DFT results

- monoclinic NiPtO3 (space group P21/c): r²SCAN+U density ρ 9.67 g/cm^3, energy relative to the most stable decomposition products 22 meV/atom
- PbSn4O10 (space group P42/mnm): DFT-HSE06 theoretical E_g^dir 2.14 eV
- monoclinic CoNi2Bi2S2 (space group C2/m), (001) facet: DFT-r2SCAN (remark: on (001), next to Co and Ni) E_ads(dissociated H2, adjacent fragments, r2SCAN) 0.92 eV
- ThFeGe2 (space group P21/m): DFT-r2SCAN density ρ 9.34 g/cm^3, energy relative to the most stable decomposition products 24 meV/atom, E_coh per atom 5.08 eV atom⁻¹, density of states at the Fermi energy 0.46 per eV per atom
- monoclinic Cs2TeBrClF4 (space group P21/c): DFT-r2SCAN bulk modulus 11 GPa
- triclinic Ca3TaF11 (space group P-1): DFT-HSE06 theoretical energy band gap 7.09 eV
- triclinic Zn8Ga4TaSb3N16 (space group P1): DFT-r2SCAN theoretical energy band gap 1.44 eV
- tetragonal V4RuAu2 (space group I4/mmm): DFT-r2SCAN formation enthalpy -0.16 eV atom⁻¹
- HfGe2O6 (space group C2/c): r²SCAN+rVV10, averaged at 300 K mean hole effective mass m_h* 3.34 mₑ
- monoclinic Co2MnN3 (space group Cc): DFT-r2SCAN maximum magnetic moment on an individual atom 1.87 μ_B, magnetisation μ_0M 0.00 T, magnitude of the spin polarisation of the Fermi-level density of states 0.00 %
- rhombohedral Mn2Co5Ir13 (space group R3m): DFT-r2SCAN density ρ 17.96 g/cm^3, energy relative to the most stable decomposition products 71 meV/atom, E_coh per atom 6.18 eV atom⁻¹, density of states at the Fermi energy 0.83 per eV per atom
- triclinic KHTe2O6F2 (space group P1): DFT-HSE06 theoretical E_g^dir 4.63 eV, theoretical band gap in the presence of spin-orbit coupling 4.48 eV
- BaAc2GeSe2 (space group Pmmn): r²SCAN+rVV10 bulk modulus 51 GPa
- Be8(SeO5)(SeO4)7 (space group P1), (11-1) surface: DFT-r2SCAN (remark: may be polar) surface energy per unit area 0.78 J m-2
- BaLaSc6Au8Ge8 (space group P3): DFT-r2SCAN bulk modulus 90 GPa
- ZnAlReO3N (space group P-4m2): DFT-r2SCAN ε_∞ (r2SCAN) 5.00
- orthorhombic CaAl2S4 (space group Fddd): an estimate of Ce³⁺'s light (PBEsol ΔSCF and a learned potential's force constants, scaled to measurement) predicted energy of the 5d–4f luminescence of Ce³⁺ 2.85 eV
- Nb2SnB3 (space group Immm): DFT-r2SCAN net magnetization 0.00 μ_B/atom
- rhombohedral MgFe3Ge2O8 (space group R-3m): r²SCAN+U bulk modulus 184 GPa
- tetragonal Sc3SiSb (space group P4/nmm), (001) facet: the study of adsorption in HSE06+D4 (starting from r²SCAN's structures) E_ads(O) from HSE06+D4 -0.25 eV
- orthorhombic ErRu2H5 (space group Cmmm): DFT-r2SCAN (remark: 4f moments left out; the magnetic order is undecided) net magnetization 0.11 μ_B/atom
- cubic Co2Ni2BeSi3 (space group Pn-3m): DFT-r2SCAN bulk modulus 224 GPa
- orthorhombic LaSc2S4 (space group Cmcm), (023) facet: DFT-r2SCAN WF 3.93 eV
- triclinic Rb9ScRh8Sn12O42 (space group P-1): DFT-r2SCAN formation enthalpy -1.68 eV atom⁻¹